DFT results

Ag8SO3 (F-43m) by LDA -> volume 18.7 Å³/atom
ZnTiO3(010) surface (Pna21), 5.1-Å-thick slab by GGA-PBE -> calculated band gap 2.96 eV; vs measured: bulk ZnTiO3 (R-3): band gap 3.06 eV
Bi3Se4 (R-3m) by PBE+D4 -> density of states within about 0.2 eV of the Fermi level 0.390 states/eV per atom
La2Y2Sc3AlO12 (P-4) by PBE+rVV10L -> mean electron mass 0.91 m_e
delafossite LaCuO2(10-10) surface, 6.7-Å-thick slab by HSE06 -> calculated smallest direct gap 1.313 eV
SnSi3 (R3m), As_Si (next to 3 Si and 1 Sn), in-plane biaxial strain of +3%, (0001) orientation (pseudocubic {111}), 1-in-21 substitution by GGA-PBE (remark: doubtful: it includes the strain energy of another functional's geometry) -> substitution energy 0.18 eV
SbSeI (Pnma), neutral Se_I, calculated in a cell of 24 atoms by r2SCAN+rVV10 -> calculated widest gap near the Fermi level 1.196 eV, calculated gap between filled and empty levels 0.078 eV; vs measured: undoped SbSeI (Pnma): band gap 1.71 eV
TiSn2S6 (P-3m1), neutral S_Sn, calculated in a cell of 36 atoms by r²SCAN (remark: doubtful: the cells may differ in a second way, such as a distortion that only some of them made, so their differences needn't come from the stated change) -> calculated widest gap near the Fermi level 0.782 eV, calculated gap between filled and empty levels 0.782 eV
SnPtS4 (P2/m), nanosheet, 2 monolayers by PBE0@PBE -> ionization energy 7.04 eV
Mo3CrN4 (P-6m2), neutral Cr_Mo (site 1 of 2), pure-element reservoirs, 32-atom supercell by r²SCAN (remark: doubtful) -> defect formation energy 0.23 eV
TiTaC2 (R-3m), (11-20) surface, 4.6 Å film by GGA-PBEsol -> work function 4.05 eV
Li4NF(001) surface (I41/a), 7.4-Å-thick slab by HSE06 -> electron affinity 1.39 eV